Calculated properties

LiSr7Cu16O24 in Pmm2 by r2SCAN+U => maximum local magnetic moment 0.59 μB, Js 0.01 T, absolute value of the spin polarization at EF 19 %
CsMn6Ni4As2 in I4/mmm by DFT (r2SCAN) (remark: the magnetic order is undecided) => maximum local magnetic moment 3.73 μB, Js 1.31 T, absolute value of the spin polarization at EF 37 %, magnetic energy difference ΔE = E_other − EFM (lowest-energy other order) 0.0 meV per magnetic atom
Ge2MoN4 in P21/m by DFT (r2SCAN) => maximum local magnetic moment 0.69 μB, Js 0.00 T, magnetic energy difference ΔE = E_other − EFM (lowest-energy other order) -68 meV per magnetic atom
Mn2NiSi in F-43m by DFT (r2SCAN) => maximum local magnetic moment 3.44 μB, Js 0.18 T, absolute value of the spin polarization at EF 14 %, magnetic energy difference ΔE = E_other − EFM (lowest-energy other order) -55 meV per magnetic atom
huebnerite manganese tungstate by r2SCAN+U => maximum local magnetic moment 4.18 μB, Js 0.00 T, magnetic energy difference ΔE = E_other − EFM (lowest-energy other order) -6 meV per magnetic atom [experiment: ordered moment 4.6 μB (for Mn, at a low temperature, by neutron powder diffraction, on a polycrystal)]
Rb2CoTe3O12 in Pmna by r2SCAN+U => maximum local magnetic moment 1.01 μB, Js 0.00 T, magnetic energy difference ΔE = E_other − EFM (lowest-energy other order) -3 meV per magnetic atom
CdTi9S16 in P-3m1 by DFT (r2SCAN) (remark: the magnetic order is undecided) => maximum local magnetic moment 0.09 μB, Js 0.02 T, absolute value of the spin polarization at EF 11 %, magnetic energy difference ΔE = E_other − EFM (lowest-energy other order) 0.5 meV per magnetic atom
ScMg2 in P4/nmm by DFT (r2SCAN) (remark: the magnetic order is undecided) => maximum local magnetic moment 0.30 μB, Js 0.07 T, absolute value of the spin polarization at EF 27 %, magnetic energy difference ΔE = E_other − EFM (lowest-energy other order) 0.0 meV per magnetic atom
Ba16Ru3O20 in Immm by DFT (r2SCAN) (remark: the magnetic order is undecided) => maximum local magnetic moment 1.27 μB, Js 0.00 T, absolute value of the spin polarization at EF 0.00 %, magnetic energy difference ΔE = E_other − EFM (lowest-energy other order) -1 meV per magnetic atom
Co4Ge in R-3m by DFT (r2SCAN) => maximum local magnetic moment 2.09 μB, Js 1.33 T, absolute value of the spin polarization at EF 50 %, magnetic energy difference ΔE = E_other − EFM (lowest-energy other order) 81 meV per magnetic atom
CaBiMn2GaO8 in P21/m by r2SCAN+rVV10 => maximum local magnetic moment 2.45 μB, Js 0.00 T, magnetic energy difference ΔE = E_other − EFM (lowest-energy other order) -5 meV per magnetic atom
In23TcAs7Te24Se in Cm by r2SCAN+rVV10 => maximum local magnetic moment 3.25 μB, Js 0.00 T, magnetic energy difference ΔE = E_other − EFM (lowest-energy other order) -4 meV per magnetic atom
CaIr2O6 in P-31m by DFT (r2SCAN) (remark: the magnetic order is undecided) => maximum local magnetic moment 0.73 μB, Js 0.00 T
Tb4Zr2N5 in R-3m by DFT (r2SCAN) (remark: 4f moments left out) => maximum local magnetic moment 0.05 μB, Js 0.02 T, absolute value of the spin polarization at EF 30 %
Sc6Ni16Si7 G-phase by DFT (r2SCAN) (remark: the magnetic order is undecided) => maximum local magnetic moment 0.04 μB, Js 0.03 T, absolute value of the spin polarization at EF 3 %, magnetic energy difference ΔE = E_other − EFM (lowest-energy other order) 3 meV per magnetic atom
Li2VF6 in P2/m by r2SCAN+rVV10 (remark: the magnetic order is undecided) => maximum local magnetic moment 0.78 μB, Js 0.12 T, magnetic energy difference ΔE = E_other − EFM (lowest-energy other order) 0.1 meV per magnetic atom